DFT results

[LDA] VCr₂Mn₃ (space group P4/mmm, #123) (remark: doubtful: it includes the strain energy of another functional's geometry): E_form = -0.06 eV per atom
[SCAN+rVV10] ZrCrB (space group P4/nmm): mean atomic volume = 12.7 A^3/atom
[PBEsol+SOC] copper trifluoride (CuF₃) (space group C2/m, #12): highest spin magnetic moment among all atomic sites = 1.045 Bohr magnetons, maximum absolute local orbital moment = 0.088 Bohr magnetons
[HISS] AgNCO (space group Cmcm, #63): calculated largest spacing between adjacent energy levels near the Fermi level = 3.909 eV, calculated occupied-unoccupied gap = 3.909 eV [measured: optical gap 4.0 eV (optical)]
[HISS] V3C (space group Cmcm), (010) surface, 12.6 Å film (remark: doubtful: it includes the strain energy of another functional's geometry): surface energy per unit area = 3.19 J/m^2
[PBEsol] Ga₂AlN₂P (space group P3m1, #156), In atom occupying a Ga lattice site (next to 4 N), 1 in every 8 substituted: substitution energy E_sub = 0.86 eV
[PET-OMat-S (machine-learned potential)] Ag₁₂Al₅Ga (space group P6̄2m, #189): mean atomic volume = 17.0 A^3/atom
[PET-OMat-S (machine-learned potential)] Sc₂FeAg (space group P4/mmm, #123): mean atomic volume = 17.8 A^3/atom
[TM] In₃GaTe₃S (space group Cm, #8), neutral Ga antisite on the S site, relative to the pure elements, supercell of 32 atoms (remark: doubtful: it includes the strain energy of another functional's geometry): ΔEf = 1.94 eV
[HSE06] KInP (space group C2/m, #12): calculated largest spacing between adjacent energy levels near the Fermi level = 1.138 eV, calculated occupied-unoccupied gap = 1.138 eV
[r2SCAN] BaMgAg (space group P4/nmm): mean atomic volume = 32.0 A^3/atom
[r2SCAN] La₃RhAg₂In₃(101̄0) (space group P6̄2m, #189), 6.5-Å-thick slab: mean nearest-neighbour distance = 2.818 Å, z_max − z_min of the slab's atomic positions = 4.990 Å, shortest interatomic contact = 2.650 Å